DFT results

LaO6PtSb (P312), neutral platinum vacancy, 54 atoms/cell by vdW-DF => net spin magnetic moment per cell 1.994 μ_B, maximum site-projected spin moment 0.348 μ_B
(11-20) BeMgTe3Zn surface (P3m1), 4.2 Å thick film by HISS+SOC => theoretical band gap 3.2 eV
HfTiNi2Si8 (P1), neutral Si vacancy (site 1 of 8), 36-atom cell by DFT (PBEsol) (remark: doubtful: a label or description may not fit the structure that was computed) => electronic density of states near the Fermi level (within about 0.4 eV) 0.398 states/eV per atom
HfMgZn11 (P-1), gallium substitutional on zinc (next to 10 Zn), 1 out of 22 by hybrid DFT (HSE06) => substitutional energy 0.3 eV
Cd2MgTe7Zn4 (R3m), neutral magnesium self-interstitial, 42 atoms/cell by r²SCAN+rVV10 => theoretical maximum gap around the Fermi energy 0.741 eV, theoretical energy gap between occupied and unoccupied states 0.551 eV
Mg12In3Ga (P4/mmm), neutral In-on-Mg antisite (site 5 of 5), 32-atom cell, from the pure elements by PET-MAD-S 1.6 (machine-learned potential) => defect formation energy -0.1 eV
AgAlY (P31m) by HSE12s => electronic density of states near the Fermi level (within about 0.4 eV) 0.474 states/eV per atom
Nb2Te3 (C2/m), (100) surface, 18.6 Å film by HSE12 (remark: doubtful: it includes the strain energy of another functional's geometry) => specific surface energy 0.0 J/m²
β-KP2SbSe6, barium substitutional on potassium, 1 out of 4 by r²SCAN+rVV10 (remark: doubtful: it includes the strain energy of another functional's geometry) => substitutional energy -1.6 eV
KCrS2 (R3m) by DFT (r2SCAN) => maximum site-projected spin moment 2.968 μ_B; vs observed: KCrS2 (R-3m): ordered moment = 3.04 μB (powder, for Cr, neutron diffraction)
Cr4GaNb (F-43m), silicon substitutional on gallium, 1 out of 4 by DFT (PBEsol) => substitutional energy -0.3 eV
BaO3Os (Pm-3m), neutral barium vacancy, 35 atoms/cell by DFT (r2SCAN) (remark: doubtful) => net spin magnetic moment per cell 13.44 μ_B
Al2NiTa (P4/mmm) by DFT (r2SCAN) => electronic density of states near the Fermi level (within about 0.2 eV) 0.432 states/eV per atom, mean carrier speed at the Fermi energy 4.523 10⁵ m/s
(110) Hf4RuZn3 surface (P4/mmm), 11.5 Å thick film by DFT (PBEsol) => theoretical band gap 0.0 eV
MgPb2Sn2Te5 (Cm) by DFT (PBEsol) (remark: doubtful: the gap is so narrow that the bands may be inverted) => harmonic mean of the directional hole effective masses 0.090 m_e
C2TiV2, slab cut parallel to the (11-20) plane, thickness ≈ 7 Å, indices referred to the ordered cell, Zr substituted for the outermost Ti by DFT (r2SCAN) (remark: doubtful) => workfunction 3.3 eV